Computed values

Compound	Space group	System	Theory	Remark	Result	lab value
ScZnGaO4	R3m, No. 160	+2.4% biaxial strain in the (0001) plane, other dimensions held	PBEsol	-	theoretical smallest direct gap 2.260 eV	-
W2MoSiC4	P3m1, No. 156	-	r2SCAN-L	-	density of states within about 0.4 eV of the Fermi level 0.521 states/eV per atom	-
Fe6Al2O	Fm-3m, No. 225	-	r²SCAN	-	net moment 1.80 μB/atom	-
WAl2Mo2C5	R3m	-	PBEsol	-	volume 10.0 Å³/atom	-
CoPtAgAl3	I4/mmm, No. 139	on the lattice of CoNiAgAl3	LDA	-	net moment 0.08 μB/atom	-
Pu2SOF2	P-4m2	P-4m2 order with 67% unlike pairs	HSE06	-	largest spin moment on one atom 4.522 μB	-
CoNiGe2	P2_1/m, No. 11	-	r²SCAN	-	theoretical band gap 0.00 eV	-
Sc5Co4Pb	P4/mmm	-	SevenNet-l3i5 (machine-learned potential)	-	shear modulus (Hill average) 24.46 GPa; Young's modulus (Hill average) 67.99 GPa; elastic constant C11 167.5 GPa; elastic constant C12 78.64 GPa; elastic constant C13 74.98 GPa; elastic constant C33 137.7 GPa	-
orpiment (arsenic trisulfide)	P2_1/c, No. 14	-2% biaxial strain in the (010) plane	PET-OMat-S+D3(BJ) (machine-learned potential)	-	volume 21.5 Å³/atom	unstrained As2S3 (P21/c): volume = 23.38 Å³/atom (diffraction)
ZnHg2Te3	Cmc2_1, No. 36	-	Stillinger-Weber (force field)	without LO-TO splitting	top optical phonon 261 cm-1	-
Mo5Al2C2N	R-3m, No. 166	-	MS2	-	density of states within about 0.2 eV of the Fermi level 0.828 states/eV per atom	-
Cu3Ag2Sn	Amm2, No. 38	+3.6% uniaxial strain along [100]	r²SCAN	-	volume 15.3 Å³/atom	-
Cu3FePdNi3	P4mm, No. 99	-	EAM (force field)	without LO-TO splitting	top optical phonon 288 cm-1	-
TiPtO4	Imm2, No. 44	-	r²SCAN	doubtful: it includes the strain energy of another functional's geometry	energy relative to the P2/m order 7.585 meV/atom	-
Mg2AgAuSe4	Cmmm, No. 65	-	r²SCAN	doubtful: the gap is so narrow that the bands may be crossed or inverted	theoretical band gap 0.10 eV	-
RaCr2Bi2	I4/mmm, No. 139	at 1 GPa	PBEsol	-	net moment 0.00 μB/atom	-
Mn6C	P-31m, No. 162	-	PBEsol	-	density of states within about 0.2 eV of the Fermi level 1.012 states/eV per atom; shear modulus (Hill average) 165.5 GPa; Young's modulus (Hill average) 421.6 GPa; elastic constant C11 527.8 GPa; elastic constant C12 189.5 GPa; elastic constant C13 209.3 GPa	-
Ta2AlWN2	P2_1/m, No. 11	-	r²SCAN	-	volume 12.3 Å³/atom	-
Pb2RuTaO6	P4/mmm, No. 123	at 10 GPa	PBEsol	-	volume 12.2 Å³/atom	-
PbHg2BeTe4	R3m	-	SOGGA	-	volume 33.1 Å³/atom	-
Ag2MnSiSe4	I-4, No. 82	-	PBEsol+DMFT	-	largest lasting moment of a d shell in the paramagnet 4.794 μB; largest instantaneous moment of a d shell 4.816 μB	-
ordered Au2Sn0.5Ge0.5Sb	Imma, No. 74	Imma order with 62% unlike pairs	PBEsol	doubtful	energy relative to the P2/m order 0.597 meV/atom	-
ThCuPO	P4/nmm	+2% biaxial strain in the (110) plane	WC	-	density of states within about 0.2 eV of the Fermi level 0.055 states/eV per atom	-
V9Mo4	R-3m, No. 166	-	r²SCAN	-	theoretical band gap 0.00 eV	-
C4N5S3	P-1, No. 2	-	LDA	-	density of states within about 0.4 eV of the Fermi level 0.186 states/eV per atom	-
TaWCo6	Pmm2	-	HSE06	-	net moment 0.83 μB/atom	-
51R-SiC	R3m	+1.2% uniaxial strain along [0001]	Tersoff (force field)	-	volume 10.2 Å³/atom	unstrained SiC (51-layer polytype, R3m): volume = 10.34 Å³/atom (diffraction)
MnAg10	C2/m, No. 12	on the lattice of MnPd10	r²SCAN	-	net moment 0.38 μB/atom	-
Ta7Pd	Pm-3, No. 200	-	r²SCAN	-	Poisson's ratio (Hill average) 0.321; longitudinal speed of sound in a polycrystal 4.524 km/s; transverse speed of sound in a polycrystal 2.324 km/s; elastic Debye temperature 296.4 K	-
triiron boride	I-42m, No. 121	-	BLYP	-	theoretical band gap 0.00 eV	-
Ba2SrCl6	P-62m, No. 189	-	SevenNet-l3i5 (machine-learned potential)	-	shear modulus (Hill average) 13.69 GPa; Young's modulus (Hill average) 36.21 GPa; elastic constant C11 53.84 GPa; elastic constant C12 30.17 GPa; elastic constant C13 22.89 GPa; elastic constant C33 48.21 GPa	-
TlNiGaF6	P312, No. 149	-	PBEsol	without LO-TO splitting	top optical phonon 519 cm-1	-